Calculated properties

Compound, Symmetry, System, Theory, Result, experiment
HfO3Zn, R-3, -, r²SCAN, electron effective mass 0.41 m_e, -
As3Be4Na, R-3m, -, HSE06, calculated E_g 1.07 eV, -
Mg3ZnSi4As8, P1, -, PBEsol, formation enthalpy -0.25 eV/atom, -
FeAsTe, P21/c, -2% uniaxial strain along [010], HSE06, calculated E_g 1.67 eV, -
AgTe2Y, P-421m, -, PBEsol, "softest optical mode frequency at q = 0 (negative if unstable) 44.73 1/cm; orientation-averaged phonon thermal conductivity at 300 K 1.260 W/m-K; in-plane (⊥ c) lattice thermal conductivity at 300 K 1.270 W/m-K; κ_ph ∥ c at 300 K 1.240 W/m-K; isotopically pure lattice thermal conductivity κ_pure at 300 K, averaged over x, y and z 1.264 W/m-K", -
Al3CdLa6Zn2, Cmmm, -, r²SCAN, cell volume per atom 27.8 Å³ per atom, -
CaZrO3, R3c, -, PET-OMAD-S (machine-learned potential), cell volume per atom 13.0 Å³ per atom, CaZrO3 (Pm-3m): volume 12.99 Å³/atom (diffraction)
Al4Co6MnV, I4/mmm, -, revTPSS, net magnetic moment μ 0.52 μB/atom, -
AsAt3, R-3, -, rMS-RPBEl, electron effective mass 0.43 m_e, -
MgZnO2, P-6m2, +1.6% uniaxial strain along [1-100], LDA, strain energy 0.774 meV atom⁻¹; tension-positive uniaxial stress 1.469 GPa, -
CoFe2NiP4Pd4, I-42m, +2.25% shear strain between [100] and [001], LAK, density of electronic states g(E) within roughly 0.4 eV on either side of the Fermi level 0.358 states/eV per atom, -
lanthanum disulphide (LaS2), C2/m, -, DD-RSH-CAM, calculated minimum direct band gap 3.727 eV, -